First-principles data

| formula | space group | system | method | remark | result | measured |
|---|---|---|---|---|---|---|
| MnFe4Pt2Ni3 | Pm | - | GGA-PBEsol | - | net magnetic moment μ 1.70 μB per atom | - |
| LaScBr4Cl2 | Pm | +1.5% uniaxial strain along [001] | GGA-PBEsol | doubtful: it relaxed to a cell whose proportions differ from the given one's by over 8% | mean atomic volume 29.4 Å^3/atom | - |
| monoclinic ordered AlSe0.625S0.375 | Pm | - | GLLB-SC | - | directionally averaged hole effective mass (harmonic mean) 0.566 m_0 | - |
| trigonal Mg2Sb2O5 | P-3m1 | - | rev-vdW-DF2 | - | ΔEf -1.76 eV per atom | - |
| orthorhombic MgNiZn | Imma | - | SevenNet-l3i5 (machine-learned potential) | - | lowest ω_opt(Γ) (< 0 if imaginary) 53.25 cm⁻¹ | - |
| gamma-titanium aluminide | P4/mmm | - | EAM (force field) | - | elastic stiffness constant C44 27.45 GPa; polycrystalline Poisson's ratio ν (Hill average) 0.355; vL (polycrystal) 5.290 km/s; transverse acoustic velocity vT in polycrystalline form 2.511 km/s; Debye temperature (elastic) 324.6 K | TiAl (γ, P4/mmm): Poisson's ratio 0.238 |
| silver (Ag) | - | - | GGA-PBEsol | - | mean atomic volume 16.8 Å^3/atom | volume 17.05 Å³/atom (293 K, diffraction) |
| hcp tin | P63/mmc | - | r2SCAN meta-GGA | - | mean atomic volume 27.0 Å^3/atom | Sn (I41/amd): volume 27.06 Å³/atom (298 K, diffraction) |
| tetragonal ordered Sr0.5Ba0.5HfO3 | P4/mmm | - | GGA-PBE | - | mean atomic volume 14.5 Å^3/atom | - |
| trigonal GeBiSb3Se7 | P3m1 | - | HSE03 | doubtful: the step to a band edge, which was taken from another method's bands, may not hold here | calculated band-gap energy 0.40 eV | - |
| FePt | R-3m | - | GGA-PBEsol | - | ΔEf -0.10 eV per atom | FePt (P4/mmm): formation enthalpy -46 kJ/mol (high-temperature direct synthesis calorimetry) |
| Al4Te2SeS | P3m1 | - | PET-OMAD-S+D3(BJ) (machine-learned potential) | without LO-TO splitting | highest phonon wavenumber at q = 0 (without LO–TO splitting) 453 cm⁻¹ | - |
| monoclinic PbSi7 | Pm | - | r2SCAN meta-GGA | - | ρ_calc 3.791 g/cm^3; mean distance to the closest neighbouring atom 2.385 angstrom; a 6.543 angstrom; b lattice parameter 3.934 angstrom; lattice parameter c 6.871 angstrom; angle β between the conventional lattice vectors a and c 90.06 deg | - |
| orthorhombic bismuth nickelate | - | +3% (001) biaxial strain, out-of-plane dimension fixed | GGA-PBE | - | calculated band-gap energy 0.00 eV | unstrained BiNiO3 (triclinic distorted perovskite, P-1): band gap 1.1 eV (powder, soft X-ray emission and absorption) |
| rhombohedral AlBN2 | R3m | (0001)-plane biaxial strain: -2% | GGA-PBEsol | - | energy relative to the unstrained structure 12.71 meV per atom; average in-plane stress (tensile positive) -12.64 GPa | - |
| SnVS2Se2 | P-6m2 | - | GGA-PBEsol | - | near-Fermi-level density of states (DOS, window half-width ≈ 0.2 eV) 0.582 states/eV per atom | - |
| rhombohedral Bi2Te2Se | R-3m | -4.5% (0001) biaxial strain, out-of-plane dimension fixed | SevenNet-0+D3(BJ) (machine-learned potential) | without LO-TO splitting | highest phonon wavenumber at q = 0 (without LO–TO splitting) 164 cm⁻¹ | unstrained Bi2Te2Se (R-3m): highest zone-centre phonon 154.7 cm⁻¹ (4 K, Raman scattering) |
| trigonal Mn3S2Te | P3m1 | - | SevenNet-0 (machine-learned potential) | not the ground state | lowest ω_opt(Γ) (< 0 if imaginary) 46.48 cm⁻¹ | - |
| rhombohedral Bi2RuFeO6 | R3 | - | PET-OMat-S (machine-learned potential) | without LO-TO splitting | highest phonon wavenumber at q = 0 (without LO–TO splitting) 609 cm⁻¹ | - |
| monoclinic ordered GeS0.5Se1.5 | C2 | (001)-plane biaxial strain: +1.2% | r2SCAN meta-GGA | - | average electron effective mass 0.89 m_0 | - |
| tetragonal ordered Ge0.5Si2.5N4 | I-4 | - | PET-MAD-S 1.6 (machine-learned potential) | - | ΔEf -1.03 eV per atom | - |
| cubic SrScIr4 | F-43m | (001)-plane biaxial strain: +1.5% | SevenNet-l3i5 (machine-learned potential) | - | energy relative to the unstrained structure 3.241 meV per atom; average in-plane stress (tensile positive) 1.846 GPa | - |
| orthorhombic NiWSi4 | F222 | - | DFT-LDA | - | near-Fermi-level density of states (DOS, window half-width ≈ 0.2 eV) 0.682 states/eV per atom | - |
| InS | - | sheet, on the lattice of InSe | DFT-LDA | - | valence band maximum below the vacuum level 5.85 eV | - |
| orthorhombic cadmium gallium selenide (CdGa2Se4) | Fmm2 | - | GGA-PBEsol | - | relative energy vs. I-4 ordering 15.19 meV per atom | - |
| hexagonal MoRu | P-6m2 | - | GGA-PBEsol | - | a 2.740 angstrom; lattice parameter c 4.403 angstrom; ρ_calc 11.43 g/cm^3; mean distance to the closest neighbouring atom 2.711 angstrom; minimum first-shell coordination distance d_min of Mo 2.711 angstrom; longest Mo bond length in the first coordination shell 2.740 angstrom | - |
| HfTiNbN3 | I4mm | +3% biaxial strain in the (110) plane | GGA-PBE | - | mean atomic volume 11.4 Å^3/atom | - |
| monoclinic Nb3AsP2 | Cm | (010)-plane biaxial strain: -1% | LAK | doubtful: the average over energy may be far from the value at the Fermi level itself, and can even change the other way | near-Fermi-level density of states (DOS, window half-width ≈ 0.4 eV) 0.226 states/eV per atom | - |
| tetragonal Sr5Cr2VO10 | I4mm | - | PBE+U | - | net magnetic moment μ 0.11 μB per atom | - |
| orthorhombic ordered BaZr0.5Ti0.5O3 | Amm2 | -1% strain applied along the [100] axis | PET-MAD-S 1.6 (machine-learned potential) | - | mean atomic volume 14.0 Å^3/atom | - |
| tetragonal NaMgAs | P4/nmm | (001)-plane biaxial strain: -2.4% | GGA-PBE | - | calculated minimum direct energy gap 1.017 eV | - |
| hexagonal Ni6BSi2 | P-62m | - | revPBE | doubtful: it includes the strain energy of another functional's geometry | ΔEf -0.46 eV per atom | - |